DFT results

crystal & space group & case & method & remark & electron affinity (EA) [eV] & experimental value \\
\hline
Ge2CO2 & I-4m2 & sheet, 2 layers & HSE06@PBE & - & 5.56 & - \\
TaSiC2 & R3m & (11-20) surface, 6.4 Å film & GGA-PBE & - & 4.09 & - \\
hexagonal gallium monotelluride & P63/mmc & two-dimensional crystal, 1 layer & DFT-LDA & - & 3.96 & - \\
Al4P2AsSb & Cm & (010) surface, 4.1 Å film & PBE+D3(BJ) & - & 3.49 & - \\
gallium mononitride (GaN) & - & (10-10) surface plane, 5.5 Å film & GGA-PBE & - & 4.22 & electron affinity = 4.06 eV ((10-10) face, scanning tunnelling spectroscopy in vacuum) \\
orthorhombic germanium(II) selenide & - & two-dimensional crystal, 3 layers & rev-vdW-DF2 & - & 3.84 & GeSe (Pnma): electron affinity = 4.27 eV (ionisation energy less the band gap) \\
monoclinic HfO2 & P21/c & (001) surface, 5.2 Å film & GGA-PBE & - & 2.78 & HfO2 (phase not stated): electron affinity = 2.7 eV \\
orthorhombic Mg1 Se1 Te4 Zn4 & Imm2 & (100) surface plane, 8.7 Å film & GGA-PBE & - & 3.72 & - \\
tetragonal hafnium(IV) silicate (HfSiO4) & I41/amd & (110) surface plane, 4.7 Å film & GGA-PBEsol & - & 3.89 & - \\
orthorhombic Ge1 O4 Si1 & Cmmm & (010) surface plane, 12.3 Å film & r²SCAN & - & 5.24 & - \\
orthorhombic Br1 Cl2 K3 & Immm & (001) surface plane, 13.8 Å film & PBE+D3(BJ) & - & 0.73 & - \\
SnGe & F-43m & (110) surface, 8.6 Å film, hydrogen-capped & r²SCAN & - & 3.62 & - \\
monoclinic Cd2 Mg1 S4 Zn1 & Cm & (010) surface plane, 8.0 Å film & PBEsol+D3 & - & 3.78 & - \\
orthorhombic Cu2 O3 Sr1 & Pmmn & (100) surface plane, 8.0 Å film & GGA-PBE & - & 4.21 & - \\
cubic cobalt sulfoantimonide (CoSbS) & P213 & (001) surface plane, 5.8 Å film & GGA-PBE & - & 4.38 & - \\
tetragonal Cd2 S1 Se2 Zn1 & I-4m2 & (100) surface plane, 6.3 Å film & r2SCAN+D3(BJ) & - & 3.85 & - \\
Al1 As3 Ga1 In1 & - & thin (11-20)-oriented layer, about 8 Å thick (on the ordered crystal's own axes), with N for the outermost As & DFT-LDA & - & 4.40 & - \\
Ga1 In1 S1 Se1 & - & two-dimensional crystal & GGA-PBEsol & doubtful & 3.97 & - \\
hexagonal Na1 Sb1 Sn1 & P63mc & (10-10) surface plane, 3.7 Å film & GGA-PBE & - & 3.94 & - \\
Ge2SeTe & Cm & (010) surface, 10.1 Å film & r²SCAN & - & 4.12 & - \\
trigonal Hg1 S1 Se1 Zn1 & P3m1 & (11-20) surface plane, 4.1 Å film & GGA-PBE & - & 3.93 & - \\
rhombohedral Li2 Nb1 O6 Ta1 & R-3 & (11-20) surface plane, 7.8 Å film & HSE06@PBE & - & 3.50 & - \\
germanium (Ge) & - & (111) surface plane, 19.7 Å film, hydrogen-capped & WC & - & 4.08 & - \\
plumbous bromide (PbBr2) & - & two-dimensional crystal & GGA-PBE & - & 4.28 & - \\
rock-salt barium monosulfide & - & (110) surface plane, 11.2 Å film & PBE+D3(BJ) & - & 2.07 & BaS (cubic, Fm-3m): electron affinity = 0.84 eV (800 K) \\
trigonal Al2 N1 P1 & P3m1 & (11-20) surface plane, 3.5 Å film & rSCAN & - & 3.08 & - \\
orthorhombic Ge1 Si3 Sn2 & Imm2 & (100) surface plane, 6.2 Å film, hydrogen-capped & GGA-PBE & - & 3.40 & - \\
ScInN2 & P4/mmm & (110) surface, 4.6 Å film & GGA-PBE & - & 3.72 & - \\
Cd3SSeTe & Cm & (010) surface, 6.6 Å film & GGA-PBE & - & 4.06 & - \\
tetragonal zinc monoxide (ZnO) & P42/mnm & (100) surface plane, 5.5 Å film & HSE06@PBE & - & 3.73 & ZnO (wurtzite, P63mc): electron affinity = 4.35 eV \\
Cs2SnBr2I4 & I4/mmm & (101) surface, 20.5 Å film & GGA-PBE & - & 5.11 & - \\
corundum (aluminum(III) oxide) & - & (0001) surface plane, 4.4 Å film & r²SCAN & - & 1.81 & Al2O3 (phase not stated): electron affinity = 1.35 eV \\